* Ag2BGaSe4 in I-4: DD-RSH-CAM with spin-orbit coupling calculated band gap 2.28 eV
* Ni5Pd2 in Ibam, (010) surface: DFT-r2SCAN surface energy 1.79 J/m²
* TaMo2 in I4/mmm, (213) surface: r2SCAN+rVV10 work function 4.07 eV
* Cd3Hg2S4Se in I-4m2: HSEsol energy of formation -0.57 eV per atom
* Al15Cu8O32Si in C2/m: r2SCAN+U volume 9.3 Å³ per atom
* Bi2Ca2O5 in P-1, copper interstitial: the study of a defect (r2SCAN, against HSE06's band edges) defect's formation energy in mid-gap, under the growth that favours it 1.01 eV, interstitial's formation energy in mid-gap, from its element 1.01 eV
* Ac3AlS6 (221) in Cmc2_1: r2SCAN+rVV10 surface energy 0.69 J/m²
* CClLa (001) in C2/m: DFT-r2SCAN work function 4.51 eV
* D022 VPt3 in I4/mmm: DFT-r2SCAN energy of formation -0.52 eV per atom [lab value: formation enthalpy -110 kJ/mol (direct synthesis calorimetry at 1473 K)]
* Ag2Mo2O7 in P-1: DFT-r2SCAN shear modulus 23 GPa, Young's modulus 60 GPa
* Ag2LaMg3 in P6/mmm: DFT-r2SCAN shear modulus 20 GPa, Young's modulus 54 GPa
* Pd13Rh2 in P-1: DFT-r2SCAN largest atomic moment 1.43 μB, magnetisation 0.44 T, size of the spin polarisation at Fermi level 70 %, lead of parallel spins over the best other order 91 meV per magnetic atom
* Ag2Mg3 in I4/mmm: r2SCAN+rVV10 volume 18.6 Å³ per atom
* Mg2MnF6 in P-31m: DFT-HSE06 calculated least direct gap 6.14 eV
* InIr2O6 in P2_1/m, pH: 7: a Pourbaix diagram (r2SCAN, with tabulated energies of ions and oxides) driving force to decompose in water at pH 7 and 1.23 V 0.10 eV per atom, share of its atoms other than O and H that dissolve or leave as gas at pH 7 and 1.23 V 0.00 %, volume of the solids with oxygen that it turns into at pH 7 and 1.23 V, over its own 1.2
* O16P5Ti2 in P2/c: DFT-r2SCAN shear modulus 36 GPa, Young's modulus 82 GPa